First-principles data

| crystal | space group | observed | functional | result |
|---|---|---|---|---|
| SnGe2C5 | R3m | - | optB88-vdW | calculated Eg 0.0 eV |
| Ba2RuH6 | #225 | - | DFT (PBEsol) | bulk modulus K 45 GPa |
| TiWSi | #107 | - | hybrid DFT (HSE06) | cell volume per atom 15 Å³/atom |
| CuInTe2 | I-42d | thermal conductivity = 6.2 W/(m K) (295 K), thermal conductivity = 5.4 W/(m K) (300 K), thermal conductivity = 5.5 W/(m K) (polycrystal, 300 K) | PET-MAD-S 1.6 (machine-learned potential) | mean κ_lat (T = 300 K) 8.654 W m⁻¹ K⁻¹; lattice thermal conductivity κ⊥ (normal to c) at 300 K 8.659 W m⁻¹ K⁻¹; κL,c(300 K) 8.644 W m⁻¹ K⁻¹; lattice thermal conductivity (κxx + κyy + κzz)/3 at 300 K with one isotope per element 8.779 W m⁻¹ K⁻¹ |